Simulation summary

At the DFT-HSE06 level, Rb$_2$HgNiCl$_6$ (I4/mmm, no. 139) shows a theoretical smallest valence-to-conduction band separation at the same k-point of 2.07 eV and a ρ of 3.98 g/cm³.

According to DFT-HSE06, KCu3Te2 (C2/m) has a theoretical bandgap energy of 1.16 eV.

According to a fit to the RPA's screening (on r2SCAN's bands), YbClF (P4/nmm, no. 129) has a screening wave vector of 1.42 Å⁻¹.

According to r2SCANh, Lu$_3$Hf$_4$Nb$_3$O$_{20}$ (P-1, no. 2) has a theoretical bandgap energy of 4.96 eV.

According to DFT-r2SCAN, Ti$_2$VAu (Fm-3m, no. 225) has a ρ of 8.83 g/cm³, a decomposition energy (negative if stable) of 127 meV atom⁻¹, a cohesive energy of 4.55 eV/atom and a D(E$_F$) of 1.26 per eV per atom.

According to r2SCAN+rVV10, MnPtSe$_3$ (C2/m, no. 12) has an average volume per atom of 21.5 Å^3/atom.

According to r2SCAN+rVV10, LiBeN (Pnma, no. 62) has a theoretical smallest valence-to-conduction band separation at the same k-point of 5.87 eV.

At the an optimally tuned hybrid with spin-orbit coupling level, RbK3S2 (Pn-3m) shows a theoretical bandgap energy of 4.61 eV.

At the r2SCAN+U with independent particles and HSE06's gap level, BaMg2Mo3O12 (R-3c) (gap: HSE06, wavelength: 325, thickness: 500) shows a polarization anisotropy of the absorption onset of 0.11 eV, an absorption coefficient at 325 nm of 0.00 per μm, a photovoltaic efficiency limit for an absorber thickness of 500 nm of 0.0 %, an independent-particle electronic dielectric constant of 3.27 and an Abbe no. of 31.6.

According to DFT-PBE, CsNbCl$_6$ (cesium hexachloroniobate(V)) (P6$_3$mc, no. 186) has a ΔE$_f$ of -1.57 eV/atom.

At the DFT-PBE level, Pb$_3$GeO$_5$ (P2$_1$, no. 4) shows a ΔE$_f$ of -1.29 eV/atom.

According to DFT-HSE06, NaAg5F4 (I4mm) has a ΔE$_f$ of -1.08 eV/atom.

At the DFT-r2SCAN level, Lu$_6$Os$_7$Ge$_5$ (P-62m, no. 189) shows a ΔE$_f$ of -0.55 eV/atom.

According to r2SCAN+rVV10, Rb2NaAsBr6 (Fm-3m) has a ΔE$_f$ of -1.34 eV/atom.

At the DFT-PBE level, Na$_4$TeO$_5$ (C2/c, no. 15) shows an average volume per atom of 13.5 Å^3/atom. Experimentally, Na4TeO5 (P-1) has a volume of 11.88 Å³/atom (diffraction).

At the DFT-PBE level, Lu$_4$Ru$_4$Ir$_3$As$_6$ (I4/mmm, no. 139) shows a ρ of 12.33 g/cm³, a decomposition energy (negative if stable) of 21 meV atom⁻¹, a cohesive energy of 5.67 eV/atom and a D(E$_F$) of 0.58 per eV per atom.

According to DFT-HSE06, Ca$_2$MgP$_2$ (Pnma, no. 62) has a theoretical smallest valence-to-conduction band separation at the same k-point of 2.07 eV.

At the DFT-r2SCAN level, Al$_2$CO (aluminum monoxycarbide) (Pna2$_1$, no. 33) shows a ρ of 3.06 g/cm³, a decomposition energy (negative if stable) of 81 meV atom⁻¹ and a cohesive energy of 5.84 eV/atom. As measured, Al2CO (wurtzite, P63mc) has a density of 3.09 g/cm³ (X-ray density).

According to DFT-r2SCAN, EuHBr (europium hydride bromide) (P4/nmm, no. 129) has a bulk modulus B$_0$ of 38 GPa.

According to DFT-PBE, Cs$_5$Pr$_3$Te$_7$ (P2/m, no. 10) (remark: 4f moments left out) has a net magnetic moment μ of 0.00 μB/atom.

At the DFT-PBE level, LuB$_3$O$_6$ (R3, no. 146) shows a net magnetic moment μ of 0.00 μB/atom.

According to r2SCAN+rVV10, AlSiSe$_3$ (R-3, no. 148) has an average volume per atom of 22.6 Å^3/atom.

At the DFT-HSE06 level, KNaCd2Bi2 (Amm2) shows a bandgap calculated with the HSE06 hybrid functional of 0.00 eV.

According to DFT-r2SCAN, HfMn$_6$Sn$_6$ (P6/mmm, no. 191) has a net magnetic moment μ of 0.00 μB/atom.

At the DFT-r2SCAN level, MgTi2O2(AsO4)2 (P21/c) shows a theoretical bandgap energy of 3.79 eV.

At the r2SCAN+rVV10 level, SrPb$_3$S$_4$ (Pm-3m, no. 221) shows an average volume per atom of 26.4 Å^3/atom.

According to DFT-r2SCAN, Co$_2$ZnAl$_4$ (C2/m, no. 12) has an average volume per atom of 13.8 Å^3/atom.

At the DFT-PBEsol level, LaCo$_4$Tl$_4$ (I4/m, no. 87) shows an average volume per atom of 19.2 Å^3/atom.

At the DFT-PBE level, Na$_2$PtH$_6$ (Fm-3m, no. 225) shows a ΔE$_f$ of -0.36 eV/atom.

At the r2SCAN+U level, LiV$_4$O$_4$F (P2$_1$/m, no. 11) shows an average volume per atom of 9.8 Å^3/atom.

At the DFT-r2SCAN level, brannerite-type manganese metavanadate (C2/m, no. 12) (remark: the magnetic order is undecided) shows a site magnetic moment (max.) of 3.95 μB, a magnetisation μ$_{0M}$ of 0.00 T and an E(lowest non-FM order) − E(FM) of -1 meV per magnetic atom.

At the HSEsol level, ThSe2 (Pnma) shows a theoretical bandgap energy of 1.04 eV.